compound & symmetry & system & functional & result & measured \\
\hline
rock-salt zinc monoxide & - & - & HSE06@PBE & calculated band gap 2.63 eV & ZnO (phase not stated): band gap 3.37 eV (bulk literature value) \\
Mg3Ir & P63/mmc & - & DFT-PBEsol & cell volume per atom 18.3 Å^3/atom & volume 18.43 Å³/atom (diffraction) \\
NbZrN$_{2}$ & P3m1, trigonal & +1.5% [1$\bar{1}$00]/[0001] shear strain & DFT (LDA) & DOS at E$_{F}$ 0.807 states/eV per atom; ⟨v$_{F}$⟩ 2.707 10⁵ m/s; strain energy E$_{s}$ 0.396 meV/atom; shear stress component 0.604 GPa & - \\
SrMgHfTiO6 & Pmmm & - & DFT-PBEsol & electron effective mass 0.42 m_0 & - \\
Ga$_{4}$CdMgO$_{8}$ & F$\bar{4}$3m, cubic & under biaxial strain of +2% in the (001) plane, other dimensions fixed & DFT-PBE & strain energy E$_{s}$ 8.622 meV/atom; average in-plane stress (tensile positive) 6.128 GPa & - \\
CoKAs$_{3}$O$_{9}$ & Cc, monoclinic & - & PBE+U & maximum local spin moment 2.750 μB & - \\
AlIn$_{2}$As$_{2}$Sb & Imm2, orthorhombic & -1% strain applied along the [001] axis & PBE+D3 & cell volume per atom 28.8 Å^3/atom & - \\
VLiF$_{3}$ & R$\bar{3}$, rhombohedral & under biaxial strain of -4.5% in the (0001) plane, other dimensions fixed & WC & net spin moment 0.00 μ_B/atom & - \\